Computed values

(001) TaNb2Al9 surface (Immm), 17.2 Å film by DFT (r2SCAN) => N(E) within ~0.2 eV of E_F 0.309 states/eV per atom
1T-Nb2CS2, 2D sheet, 1 layer by optB88-vdW => work function Φ 5.81 eV
SnF2 (P41212) by DFT-PBE => lattice constant a 5.287 angstrom, lattice constant c 8.584 angstrom, theoretical density 4.338 g/cc, average nearest-neighbour interatomic distance 2.120 angstrom, minimum atomic pair distance r_min 2.120 angstrom [lab value: SnF2 (monoclinic, C2/c): density 4.87 g/cm³ (293 K)]
rhombohedral ZnIn2S4 (R3m) by PBE+D3(BJ) => effective mass of electrons 0.11 mₑ
(100) In3P2Sb surface (I-4m2), 8.6 Å film by PW91 (remark: doubtful: it includes the strain energy of another functional's geometry) => E_surf 0.44 J m-2
GeSe2 (I-42d) by DFT-PBE => lattice constant a 6.044 angstrom, lattice constant c 9.648 angstrom, theoretical density 4.346 g/cc, average nearest-neighbour interatomic distance 2.402 angstrom, minimum atomic pair distance r_min 2.402 angstrom [lab value: a = 5.731, c = 9.691 Å (powder X-ray diffraction); GeSe2 (orthorhombic): density 4.345 g/cm³]
ThCu2Si2 (I4/mmm), (100) surface, 8.2 Å film by WC => N(E) within ~0.2 eV of E_F 0.495 states/eV per atom
ordered InP0.5Sb0.5, thin film exposing the (11-20) face, about 8 Å thick (on the ordered crystal's own axes), with N for the outermost P by DFT-PBE => average nearest-neighbour interatomic distance 2.426 angstrom, thickness d from the bottommost to the topmost atom 6.897 angstrom, nearest-neighbour separation between a substitutional atom and the host film 2.180 angstrom
NaBiSe2 (R3m), (11-20) surface, 9.8 Å film by HSE06@PBE => ionization potential (IP) 5.68 eV
(001) FeTi2S4 surface (C2/m), 15.0 Å film by r2SCAN+rVV10 (remark: doubtful) => N(E) within ~0.2 eV of E_F 0.408 states/eV per atom
InSnPBr (R3m) by DFT-PBEsol => lattice constant a 3.960 angstrom, lattice constant c 22.68 angstrom
ZrSn3S8 (C2/m), 2D sheet, 1 layer by revTPSS => CBM depth below vacuum 5.83 eV
Rh6B2Sn5 (P-62m), O on the B site (site 1 of 2), 1 in 4 by DFT-PBEsol => lattice constant a 6.580 angstrom, lattice constant c 5.557 angstrom, ⟨d⟩ from the doped site to its 6 NNs 2.211 angstrom, change in average atomic volume 0.188 %
In4P2AsSb (Pmm2) by r2SCAN+D3(BJ)-ATM => volume 28.3 Å³ per atom
SiGe (R-3m), (11-20) surface, 9.9 Å film, hydrogen-capped by DFT (LDA) (remark: doubtful: it includes the strain energy of another functional's geometry) => surface energy referenced to the bulk and molecular H2 0.115 J m-2
(010) NbMoAs2 surface (P21/m), 3.5 Å film by DFT-PBE => N(E) within ~0.2 eV of E_F 1.287 states/eV per atom